First-principles data

crystal & symmetry & system & functional & result & experiment \\
\hline
tetragonal HfMo$_{2}$O$_{8}$ (hafnium molybdate) & No. 126 & temperature: 300 & self-consistent phonons (a learned potential corrected by r2SCAN, on DFT's structure as the potential relaxed it when warm) & static ω$_{min}$ in the supercell (SCPH, r2SCAN-corrected ML potential, T = 300 K) 40 cm-1; lowest static phonon frequency among unit-cell-doubling modes at 300 K from SCPH using an r²SCAN-corrected interatomic potential 40 cm-1; static frequency of the lowest Γ-point optical phonon at 300 K from SCPH with an r2SCAN-corrected potential 98 cm-1; degree of anharmonicity at 300 K with zero-point vibrations included (SCPH, ML potential corrected to r2SCAN) 0.19; SCPH atomic volume at 300 K using an r2SCAN-corrected potential 15.02 Å³/atom; vibrational free energy at 300 K from SCPH with an r2SCAN-corrected potential 46.4 meV atom⁻¹ & - \\
orthorhombic Hf$_{3}$Pt$_{3}$ZnSb$_{2}$ (hafnium platinum zinc antimonide) & No. 44 & temperature: 300 & self-consistent phonons (a learned potential corrected by r2SCAN, on DFT's structure as the potential relaxed it when warm) & static ω$_{min}$ in the supercell (SCPH, r2SCAN-corrected ML potential, T = 300 K) 24 cm-1; lowest static phonon frequency among unit-cell-doubling modes at 300 K from SCPH using an r²SCAN-corrected interatomic potential 46 cm-1; static frequency of the lowest Γ-point optical phonon at 300 K from SCPH with an r2SCAN-corrected potential 82 cm-1; σ^A (300 K, SCPH, r²SCAN-corrected ML potential) 0.15; SCPH atomic volume at 300 K using an r2SCAN-corrected potential 20.88 Å³/atom; vibrational free energy at 300 K from SCPH with an r2SCAN-corrected potential -36.5 meV atom⁻¹ & - \\
KInTe2 & I4/mcm & temperature: 300 & self-consistent phonons (a learned potential corrected by r2SCAN+rVV10, on DFT's structure as the potential relaxed it when warm) & static ω$_{min}$ in the supercell (SCPH, r2SCAN-corrected ML potential, T = 300 K) 26 cm-1; lowest static phonon frequency among unit-cell-doubling modes at 300 K from SCPH using an r²SCAN-corrected interatomic potential 32 cm-1; static frequency of the lowest Γ-point optical phonon at 300 K from SCPH with an r2SCAN-corrected potential 51 cm-1; σ^A (300 K, SCPH, r²SCAN+rVV10-corrected ML potential) 0.23; SCPH atomic volume at 300 K using an r2SCAN-corrected potential 34.66 Å³/atom; vibrational free energy at 300 K from SCPH with an r2SCAN-corrected potential -64.2 meV atom⁻¹ & volume = 33.78 Å³/atom (296 K, diffraction) \\
orthorhombic Ta$_{3}$Rh$_{3}$ZnSb$_{2}$ (tantalum rhodium zinc antimonide) & No. 44 & temperature: 300 & self-consistent phonons (a learned potential corrected by r2SCAN, on DFT's structure as the potential relaxed it when warm) & static ω$_{min}$ in the supercell (SCPH, r2SCAN-corrected ML potential, T = 300 K) 29 cm-1; lowest static phonon frequency among unit-cell-doubling modes at 300 K from SCPH using an r²SCAN-corrected interatomic potential 58 cm-1; static frequency of the lowest Γ-point optical phonon at 300 K from SCPH with an r2SCAN-corrected potential 108 cm-1; σ^A (300 K, SCPH, r²SCAN-corrected ML potential) 0.14; SCPH atomic volume at 300 K using an r2SCAN-corrected potential 18.91 Å³/atom; vibrational free energy at 300 K from SCPH with an r2SCAN-corrected potential -21.5 meV atom⁻¹ & - \\
RbCaSb & P4/nmm & temperature: 300 & self-consistent phonons (a learned potential corrected by r2SCAN+rVV10, on DFT's structure as the potential relaxed it when warm) & static ω$_{min}$ in the supercell (SCPH, r2SCAN-corrected ML potential, T = 300 K) 20 cm-1; lowest static phonon frequency among unit-cell-doubling modes at 300 K from SCPH using an r²SCAN-corrected interatomic potential 20 cm-1; static frequency of the lowest Γ-point optical phonon at 300 K from SCPH with an r2SCAN-corrected potential 48 cm-1; static frequency of the softest zone-centre optic mode, when that mode is polar, from SCPH at 300 K using an r²SCAN-corrected interatomic potential 48 cm-1; σ^A (300 K, SCPH, r²SCAN+rVV10-corrected ML potential) 0.21; SCPH atomic volume at 300 K using an r2SCAN-corrected potential 41.05 Å³/atom & - \\
Rb2NaYSb2 (rubidium sodium yttrium antimonide) & P-4m2 & temperature: 300 & self-consistent phonons (a learned potential corrected by r2SCAN+rVV10, on DFT's structure as the potential relaxed it when warm) & static ω$_{min}$ in the supercell (SCPH, r2SCAN-corrected ML potential, T = 300 K) 19 cm-1; lowest static phonon frequency among unit-cell-doubling modes at 300 K from SCPH using an r²SCAN-corrected interatomic potential 19 cm-1; static frequency of the lowest Γ-point optical phonon at 300 K from SCPH with an r2SCAN-corrected potential 53 cm-1; static frequency of the softest zone-centre optic mode, when that mode is polar, from SCPH at 300 K using an r²SCAN-corrected interatomic potential 53 cm-1; σ^A (300 K, SCPH, r²SCAN+rVV10-corrected ML potential) 0.23; SCPH atomic volume at 300 K using an r2SCAN-corrected potential 38.31 Å³/atom & - \\
monoclinic Cs$_{2}$FNbO$_{3}$ & No. 8 & temperature: 300 & self-consistent phonons (a learned potential corrected by r2SCAN+rVV10, on DFT's structure as the potential relaxed it when warm) & static ω$_{min}$ in the supercell (SCPH, r2SCAN-corrected ML potential, T = 300 K) 25 cm-1; lowest static phonon frequency among unit-cell-doubling modes at 300 K from SCPH using an r²SCAN-corrected interatomic potential 25 cm-1; static frequency of the lowest Γ-point optical phonon at 300 K from SCPH with an r2SCAN-corrected potential 74 cm-1; static frequency of the softest zone-centre optic mode, when that mode is polar, from SCPH at 300 K using an r²SCAN-corrected interatomic potential 74 cm-1; degree of anharmonicity at 300 K with zero-point vibrations included (SCPH, ML potential corrected to r2SCAN) 0.22; SCPH atomic volume at 300 K using an r2SCAN-corrected potential 18.44 Å³/atom & - \\
trigonal AlHSiSr & No. 156 & temperature: 300 & self-consistent phonons (a learned potential corrected by r2SCAN, on DFT's structure as the potential relaxed it when warm) & static ω$_{min}$ in the supercell (SCPH, r2SCAN-corrected ML potential, T = 300 K) 54 cm-1; lowest static phonon frequency among unit-cell-doubling modes at 300 K from SCPH using an r²SCAN-corrected interatomic potential 90 cm-1; static frequency of the lowest Γ-point optical phonon at 300 K from SCPH with an r2SCAN-corrected potential 149 cm-1; static frequency of the softest zone-centre optic mode, when that mode is polar, from SCPH at 300 K using an r²SCAN-corrected interatomic potential 149 cm-1; σ^A (300 K, SCPH, r²SCAN-corrected ML potential) 0.30; vibrational free energy at 300 K from SCPH with an r2SCAN-corrected potential 42.6 meV atom⁻¹ & - \\